Calculated properties

At the r2SCAN meta-GGA level, RuPd₃Ge₄ (Pm) (+2% isotropic strain within the (001) plane) shows an average volume per atom of 16.0 A^3/atom.
At the r2SCAN meta-GGA level, TiIrSi (Pnma) (at a pressure of 15 GPa) shows an average volume per atom of 13.7 A^3/atom.
According to rev-vdW-DF2, ordered AlP₀.₅As₀.₅ (P4̄m2) has an average volume per atom of 22.0 A^3/atom.
According to MACE-MPA-0 (machine-learned potential), TiMo2CrN4 (P3m1) has an average volume per atom of 9.6 A^3/atom.
According to vdW-DF-cx, BaFeCoO₆ (P312) (at a pressure of 1.5 GPa) has an average volume per atom of 13.0 A^3/atom.
According to r2SCAN meta-GGA, Cs₂ScI₅ (P4/mmm) has an average volume per atom of 50.9 A^3/atom.
According to TM, lanthanum (Im3̄m) (at a pressure of 2 GPa) has an average volume per atom of 34.3 A^3/atom. In experiments on La (Fm-3m) at ambient pressure, the volume is 37.03 Å³/atom (diffraction).
According to r2SCAN meta-GGA, Mn2Fe3GaS8 (R-3m) (remark: doubtful: the cell isn't fully relaxed) has an average volume per atom of 17.3 A^3/atom.
At the DFT-LDA level, WRh₂Al (P4/mmm) (-2% isotropic strain within the (100) plane) shows an average volume per atom of 13.2 A^3/atom.
At the PET-OMat-S (machine-learned potential) level, VCrMnGe (F4̄3m) (-2.4% [110] uniaxial strain) shows an average volume per atom of 12.4 A^3/atom.
At the PET-OMat-S (machine-learned potential) level, C₂Si₅ (R3m) (remark: doubtful: it relaxed to a cell whose proportions differ from the given one's by over 8%) shows an average volume per atom of 14.0 A^3/atom.
According to SevenNet-0 (machine-learned potential), Ti₂Ta₂Nb₂C₃ (C2/m) (-0.75% isotropic strain within the (001) plane) has an average volume per atom of 13.8 A^3/atom.
According to PET-OMat-S+D3(BJ) (machine-learned potential), C₁₇H₂₂O₅S (P1) (at a pressure of 3 GPa) has an average volume per atom of 7.8 A^3/atom. As measured, C17H22O5S (P1) at ambient pressure has a volume of 9.11 Å³/atom (100 K, diffraction).
According to rVV10, C₁₄H₁₄B₂N₂O₁₂Pt (P1̄) (at a pressure of 4.5 GPa) (remark: doubtful: the cell isn't fully relaxed) has an average volume per atom of 8.4 A^3/atom. Experimentally, C14H14B2N2O12Pt (P-1) at ambient pressure has a volume of 9.90 Å³/atom (173 K, diffraction).
According to DFT (PBEsol), Ca₂ScBiO₆ (Fm3̄m) has an average volume per atom of 13.5 A^3/atom.
According to PET-OMat-S (machine-learned potential), TiAg (Fd3̄m) has an average volume per atom of 17.6 A^3/atom. Experiment gives TiAg (P4/mmm) a volume of 17.17 Å³/atom (diffraction).
According to r2SCAN meta-GGA, potassium tantalum oxide (Pm3̄m) (-2% isotropic strain within the (110) plane) has an average volume per atom of 12.4 A^3/atom. In experiments on unstrained KTaO3 (Pm-3m), the volume is 12.69 Å³/atom (298 K, diffraction).
At the PET-OMat-S (machine-learned potential) level, CeIrAl₄Ga₂ (P4/mmm) shows an average volume per atom of 18.7 A^3/atom.
According to DFT (PBEsol), Ba₆Se₄S (C2/m) (+2% isotropic strain within the (100) plane) has an average volume per atom of 38.4 A^3/atom.
According to PET-OMat-S (machine-learned potential), Co₂CuSi₂ (R3m) has an average volume per atom of 11.2 A^3/atom.
According to PET-MAD-S 1.6 (machine-learned potential), Ag₆BiSbTe₄Se₄ (P1) has an average volume per atom of 30.6 A^3/atom.
According to HSE06 hybrid DFT, ScBiTe (P4/nmm) has an average volume per atom of 27.0 A^3/atom.
At the DFT (PBEsol) level, In₈AlGaAs₁₀ (Cm) (-1% [010] uniaxial strain) shows an average volume per atom of 27.0 A^3/atom.
According to HSE06 hybrid DFT, Pb₃SSe₂ (C2/m) (atomic ordering with C2/m symmetry) has an average volume per atom of 28.4 A^3/atom.